First-principles data

Co2TiGa (space group Fm-3m) | RPBE | spin moment of Co: 0.66 μB
cobalt monophosphide (space group Pnma) | BLYP | spin moment of Co: 0.00 μB
Heusler Co$_{2}$VGa | PBE0 | spin moment of Co: 1.57 μB | spin moment of V: 0.75 μB
hcp Co (space group P63/mmc) | PBE0 | spin moment of Co: 2.28 μB; vs lab value: ordered moment 1.71 μB (powder, for Co)
cobalt(II,III) sulfide (space group Fd$\bar{3}$m) | r2SCANh | spin moment of Co: 2.33 μB
trirutile cobalt(II) tantalate | DFT-PBEsol | spin moment of Co: 2.44 μB
α-CoI2 (space group P-3m1) | PBE0 | spin moment of Co: 2.65 μB
L12 CoPt$_{3}$ | revPBE+D3 | spin moment of Co: 2.06 μB | spin moment of Pt: 0.11 μB; vs lab value: ordered moment 1.64 μB (Cu3Au type, for Co, atomically ordered), ordered moment 0.26 μB (L1_2 ordered, for Pt, bulk, chemically ordered, polarized neutron scattering)